Q: What does r²SCAN give for trigonal SrMg2H6 in P-31m (-1.5% biaxial strain in the (11-20) plane)?
A: The volume is 12.7 Å³ per atom.

Task: estimate the SevenNet-l3i5 (machine-learned potential) result for orthorhombic LaYRu2Co2B4 in C222.
Answer: bulk modulus 124 GPa

Q: What does HSEsol give for γ-iron disilicide?
A: The volume is 12.3 Å³ per atom.
In the lab, FeSi2 (P4/mmm) shows a volume of 12.88 Å³/atom (diffraction).

Task: estimate the r²SCAN result for beta-lutetium pyrosilicate (at 16 GPa).
Answer: distance from O to its farthest first-shell neighbor 1.616 Å and volume strain ε_V -9.204 %

Task: estimate the r²SCAN result for BAlIn2N3P in Amm2.
Answer: formation energy from the elements -0.36 eV atom⁻¹

Task: estimate the vdW-DF-cx result for cubic Cs2RbIrCl6 in Fm-3m.
Answer: Voigt–Reuss–Hill shear modulus 11.15 GPa, Young's modulus E in the Hill approximation 29.44 GPa, elastic tensor component C11 69.70 GPa, elastic tensor component C12 6.02 GPa and elastic tensor component C44 4.51 GPa

Q: What does PBEsol0 give for orthorhombic B3NP2 in Imm2 (-1.5% uniaxial strain along [010])?
A: The theoretical E_gap is 2.21 eV.

Q: What does HISS give for tetragonal Hf2GaSb3 in P-4m2 (at 1.5 GPa) (remark: without LO-TO splitting)?
A: The highest Γ-point phonon frequency is 207 cm^-1.